According to r2SCAN+D3(BJ), schuetteite (Hg3SO6) (space group P3_121) (under biaxial strain of +2.4% in the (0001) plane) has a volume of 14.8 A^3/atom. As measured, unstrained Hg3SO6 (P31) has a volume of 14.37 Å³/atom (diffraction).